Calculated properties

compound & symmetry & case & functional & average volume per atom [A^3/atom] & expt. \\
\hline
3R-tantalum(IV) sulfide & - & - & vdW-DF-cx & 19 & TaS2 (Fmm2): volume = 35.06 Å³/atom (diffraction) \\
tetragonal HfAu$_2$ & I4/mmm & - & r2SCAN+rVV10 & 18 & - \\
LiGaGe2N4 & Pmn21 & - & HSE06 & 11 & - \\
tetragonal Sr$_2$AlIrAsO$_3$ & P4/nmm & - & r²SCAN & 15 & - \\
monoclinic BaLaThCuAu$_2$Bi$_4$ & Cc & - & r2SCAN+rVV10 & 28 & - \\
Ca2PtH2 & I4/mmm & - & HSE06 & 16 & - \\
Ra6BaPt2Te2 & P-3m1 & no spin & r2SCAN+rVV10 & 50 & - \\
orthorhombic Co$_2$NiB & Pnma & - & r²SCAN & 9 & - \\
rhombohedral indium(III) bromide & R-3m & - & r²SCAN & 44 & InBr3 (C2/m): volume = 30.33 Å³/atom (diffraction) \\
NaAl(CN2)2 & Pbcn & - & B3LYP & 11 & - \\
orthorhombic PbPoTe & Fmmm & - & r2SCAN+rVV10 & 34 & - \\
tetragonal TiNbRu$_4$Ga$_2$ & P4/mmm & - & GGA-PBEsol & 14 & - \\